First-principles data

Calculations on CuCrF6 [R-3] (at 300 K) with r2SCAN+U yield a lattice thermal conductivity (a) of 12 W/(m K), a lattice thermal conductivity (b) of 12 W/(m K) and a lattice thermal conductivity (c) of 18 W/(m K).
Calculations on BaSeO4 [P2_1/c] (at 300 K) with r2SCAN yield a lattice thermal conductivity of 1.5 W/(m K), an isotopically pure lattice thermal conductivity of 1.5 W/(m K), a lattice thermal conductivity in 100 nm grains of 1.3 W/(m K), a lattice thermal diffusivity of 0.78 mm²/s and a heat capacity weighted anharmonic linewidth percent of frequency of 2.8.
Calculations on Ca3Sc2Si3O12 [Ia-3d] (at 300 K) with r2SCAN yield a lattice thermal conductivity of 5.9 W/(m K), an isotopically pure lattice thermal conductivity of 5.9 W/(m K), a lattice thermal conductivity in 100 nm grains of 4.2 W/(m K), a lattice thermal diffusivity of 2.3 mm²/s, an isochoric heat capacity of 2.51 MJ/(m³ K) and a heat capacity weighted anharmonic linewidth percent of frequency of 1.1.
Calculations on LiZn(CO3)(OH) [Pmn2_1] (at 300 K) with r2SCAN yield a lattice thermal conductivity (a) of 9.8 W/(m K), a lattice thermal conductivity (b) of 5.7 W/(m K) and a lattice thermal conductivity (c) of 4.5 W/(m K).
With r2SCAN, we obtain for BaCO3 [R3m] (at 300 K) a lattice thermal conductivity (a) of 3.5 W/(m K), a lattice thermal conductivity (b) of 3.5 W/(m K) and a lattice thermal conductivity (c) of 2.5 W/(m K). Measurements on BaCO3 (Pnma) find a thermal conductivity of 2.3 W/(m K) (polycrystal, 99% dense, 308 K, steady state).
Calculations on MnPO4·H2O [C2/c] (at 300 K) with r2SCAN+U yield a lattice thermal conductivity of 8.0 W/(m K), an isotopically pure lattice thermal conductivity of 8.0 W/(m K), a lattice thermal conductivity in 100 nm grains of 6.1 W/(m K), a lattice thermal diffusivity of 3.4 mm²/s and a heat capacity weighted anharmonic linewidth percent of frequency of 1.6.
Calculations on K2SrP2O6 [C2/m] (at 300 K) with r2SCAN yield a lattice thermal conductivity (a) of 2.2 W/(m K), a lattice thermal conductivity (b) of 1.8 W/(m K) and a lattice thermal conductivity (c) of 2.0 W/(m K).
Calculations on CuFe2(AsO4)2(OH)2 [P-1] (at 300 K) with r2SCAN+U yield a lattice thermal conductivity (a) of 4.6 W/(m K), a lattice thermal conductivity (b) of 6.1 W/(m K) and a lattice thermal conductivity (c) of 4.9 W/(m K).
With r2SCAN, we obtain for K3PuO4(OH)2·2H2O [P2_1/c] (at 300 K) a lattice thermal conductivity of 1.0 W/(m K), an isotopically pure lattice thermal conductivity of 1.0 W/(m K) and a heat capacity weighted anharmonic linewidth percent of frequency of 4.6.
Calculations on BiTiSbO6 [P-31c] (at 300 K) with r2SCAN yield a lattice thermal conductivity of 2.1 W/(m K), an isotopically pure lattice thermal conductivity of 2.1 W/(m K), a lattice thermal conductivity in 100 nm grains of 1.9 W/(m K), a lattice thermal diffusivity of 0.84 mm²/s and a heat capacity weighted anharmonic linewidth percent of frequency of 4.0.
With r2SCAN+U, we obtain for BaFeSi4O10 [P2_12_12] (at 300 K) a lattice thermal conductivity (a) of 1.9 W/(m K), a lattice thermal conductivity (b) of 2.1 W/(m K) and a lattice thermal conductivity (c) of 0.79 W/(m K).
Calculations on SiO2 [I-42d] (at 600 K) with r2SCAN yield a lattice thermal conductivity (a) of 8.5 W/(m K), a lattice thermal conductivity (b) of 8.5 W/(m K) and a lattice thermal conductivity (c) of 7.0 W/(m K).
With r2SCAN, we obtain for SrCaCr2O8 [I-4m2] (at 300 K) a lattice thermal conductivity (a) of 2.6 W/(m K), a lattice thermal conductivity (b) of 2.6 W/(m K) and a lattice thermal conductivity (c) of 3.9 W/(m K).
Calculations on V2Te2O7F2 [P-1] (at 300 K) with r2SCAN+U+rVV10 yield a lattice thermal conductivity of 2.5 W/(m K), an isotopically pure lattice thermal conductivity of 2.5 W/(m K), a lattice thermal conductivity in 100 nm grains of 2.1 W/(m K), a lattice thermal diffusivity of 1.0 mm²/s and a heat capacity weighted anharmonic linewidth percent of frequency of 3.3.
With r2SCAN, we obtain for Ca4DyO(BO3)3 [Cm] (at 300 K) a lattice thermal conductivity of 1.7 W/(m K), an isotopically pure lattice thermal conductivity of 1.8 W/(m K), a lattice thermal conductivity in 100 nm grains of 1.6 W/(m K), a lattice thermal diffusivity of 0.75 mm²/s and a heat capacity weighted anharmonic linewidth percent of frequency of 4.5.
With r2SCAN, we obtain for RbVO3 [Pbcm] (at 300 K) a lattice thermal conductivity (a) of 0.75 W/(m K), a lattice thermal conductivity (b) of 1.2 W/(m K) and a lattice thermal conductivity (c) of 2.5 W/(m K).